Q: What does PBEsol give for the (001) surface plane of Ge6 Mo1 V2 (C222) (film thickness 6.6 Å)?
A: The magnetic moment is 0.36 μB/atom.

Q: What does SevenNet-0 (machine-learned potential) give for the (112̄0) surface plane of Pd1 Sn1 Zr1 (P6₃/mmc) (film thickness 9.3 Å)?
A: The surface energy is 1.24 J/m2.

Q: What does PBEsol+D3(BJ) give for the (010) surface of RbHS (P21/m) (15.1 Å film)?
A: The electron affinity is 1.55 eV.

Q: What does r²SCANh give for Ca1 Cu1 O8 W2 (P1̄)?
A: The theoretical gap between filled and empty levels is 2.405 eV and the largest spin moment on one atom is 0.736 μB.

Task: estimate the r2SCAN result for Fe_Ru in four-layer hexagonal barium ruthenate (1/8 substitution).
Answer: mean distance from the doped site to its 6 nearest neighbours 2.027 Å

Q: What does r2SCAN give for La2 Pd1 Zn1 (P2₁/m)?
A: The lattice constant a is 6.120 Å, the lattice constant b is 4.708 Å and the lattice constant c is 8.010 Å.

Q: What does r2SCAN give for Mg3ZnC4N8 (R-3m)?
A: The energy of mixing from MgCN2 and ZnCN2 in the R-3m structure is 0.683 meV/atom.

Q: What does HSE06 give for the (101̄0) surface plane of Pd2 Rh1 Sn3 Y3 (P6̄2m) (film thickness 13.0 Å) (remark: doubtful)?
A: The work function is 3.13 eV.

Q: What does r2SCAN give for neutral V_Sb (site 3 of 3) in a sheet of Bi1 Sb1 Se1 Te2 (supercell of 30 atoms)?
A: The theoretical widest gap near the Fermi level is 0.943 eV and the theoretical gap between filled and empty levels is 0.000 eV.

Q: What does HSE06 give for a neutral As-on-Ga antisite in In5Ga3As8 (P3m1) (32-atom cell, from the pure elements) (remark: doubtful: it includes the strain energy of another functional's geometry)?
A: The formation energy is 2.13 eV.

Q: What does AM05 give for neutral Cᵢ in Cr1 Mo1 N4 W2 (P6̄m2) (supercell of 32 atoms)?
A: The density of states within about 0.4 eV of the Fermi level is 0.496 states/eV per atom.

Q: What does HSE06 give for Ag1 Cu5 Pt4 (P4/mmm) (remark: doubtful: it includes the strain energy of another functional's geometry)?
A: The formation energy is -0.14 eV/atom.

Task: estimate the PBEsol result for the (11-20) surface of SrSbAsO6 (P312) (7.7 Å film).
Answer: ionization potential 7.14 eV

Task: estimate the HISS result for the (112̄0) surface plane of H1 K1 Na1 P1 (P3m1) (film thickness 9.9 Å).
Answer: electron affinity 1.86 eV

Task: estimate the HSE06 result for Ag1 Br1 Cl2 I1 Li1 Tl2 (Pmm2) (remark: doubtful: the cell and its end members may not have kept one structure).
Answer: energy of mixing from Tl2LiAgBr2Cl2 and Tl2LiAgI2Cl2 in the Pmm2 structure -3.242 meV/atom

Q: What does PBEsol give for Nb2 Pt5 Ta2 (Immm)?
A: The formation energy is -0.52 eV/atom.

Measurements on bulk Ge1 Nb1 Pt1 (Pnma) find a band gap of 0 eV (metallic, no gap).
Q: What does HSE06 give for the (112̄0) surface plane of Ge1 Nb1 Pt1 (P6̄m2) (film thickness 6.5 Å)?
A: The theoretical band gap is 0.00 eV.

In experiments on PbTe (rocksalt, Fm-3m), the smallest direct gap is 0.32 eV (300 K, direct).
Q: What does HSE06 give for PbTe (P63/mmc)?
A: The theoretical smallest direct gap is 0.524 eV.

Task: estimate the PBEsol result for the (110) surface of TaNb2Al (P4/mmm) (11.9 Å film).
Answer: surface energy 2.34 J/m2

Task: estimate the rMS-RPBEl result for the (112̄0) surface plane of Ir1 La1 Ni2 (R3m) (film thickness 4.2 Å) (remark: doubtful: it includes the strain energy of another functional's geometry).
Answer: surface energy 1.66 J/m2

Task: estimate the r²SCAN+D4 result for O_P in a sheet of phosphorus (1/48 substitution).
Answer: theoretical widest gap near the Fermi level 0.851 eV and theoretical gap between filled and empty levels 0.000 eV

Task: estimate the PET-OMat-S (machine-learned potential) result for neutral V_S in ordered In₀.₅Ga₀.₅S (I4/mcm) (supercell size: 32 atoms, reference: pure elements).
Answer: formation energy 2.21 eV

Task: estimate the r²SCAN+SOC result for P_N (site 2 of 4) in C3 N4 Ti2 W5 (P3m1) (P doping level: 8.33%).
Answer: density of states within about 0.4 eV of the Fermi level 0.354 states/eV per atom

Task: estimate the rMS-RPBEl result for Pb_Sb in cerium antimonide (Fm3̄m) (1/16 substitution) (remark: doubtful: it includes the strain energy of another functional's geometry).
Answer: substitution energy 1.46 eV